Calculated properties

1. B1 lithium chloride: BEEF-vdW cell volume per atom 17.1 Å³ per atom [measured: volume = 17.00 Å³/atom (diffraction)]
2. cubic Laves phase LuFe2: r2SCAN0 cell volume per atom 17.5 Å³ per atom
3. CeN (cerium mononitride) (space group Fm-3m, No. 225): DFT-LDA cell volume per atom 15.2 Å³ per atom [measured: volume = 15.73 Å³/atom (diffraction)]
4. NaB3O5 (sodium triborate) (space group P21/c, No. 14): rev-vdW-DF2 cell volume per atom 11.1 Å³ per atom [measured: volume = 11.12 Å³/atom (diffraction)]
5. orpiment (As2S3) (space group P21/c): DFT (PBEsol) cell volume per atom 22.1 Å³ per atom [measured: volume = 23.14 Å³/atom (diffraction)]
6. K2Mn(SO4)2·2H2O (space group P-1, No. 2): DFT (r2SCAN) cell volume per atom 11.8 Å³ per atom [measured: volume = 11.94 Å³/atom (diffraction)]
7. orthorhombic perovskite lanthanum gallate: revTPSS cell volume per atom 11.9 Å³ per atom [measured: volume = 11.74 Å³/atom (diffraction)]
8. 2MC-Sb5O7I: hybrid DFT (HSE06) cell volume per atom 20.9 Å³ per atom [measured: volume = 19.20 Å³/atom (diffraction)]
9. D022 vanadium trialuminide (space group I4/mmm, No. 139): optB86b-vdW cell volume per atom 14.6 Å³ per atom
10. vacancy-ordered double perovskite cesium hexaiodostannate(IV): rev-vdW-DF2 cell volume per atom 43.6 Å³ per atom [measured: volume = 43.67 Å³/atom (293 K, diffraction)]
11. sodium β-alumina (NaAl11O17): BEEF-vdW cell volume per atom 10.9 Å³ per atom [measured: volume = 10.53 Å³/atom (diffraction)]
12. LiGdF4 (gadolinium lithium fluoride) (space group I41/a, No. 88): LAK cell volume per atom 12.5 Å³ per atom
13. braunite (Mn7SiO12): hybrid DFT (HSE06) cell volume per atom 10.4 Å³ per atom [measured: volume = 10.33 Å³/atom (diffraction)]
14. hexagonal vanadium disilicide: vdW-DF3-opt2 cell volume per atom 12.7 Å³ per atom [measured: volume = 12.82 Å³/atom (diffraction)]
15. Bi12 Ge1 O20 (space group I23, No. 197): SCAN cell volume per atom 15.9 Å³ per atom [measured: volume = 15.82 Å³/atom (diffraction)]
16. MnNi intermetallic (space group P4/mmm, No. 123): r2SCANh cell volume per atom 12.7 Å³ per atom [measured: volume = 11.89 Å³/atom (diffraction)]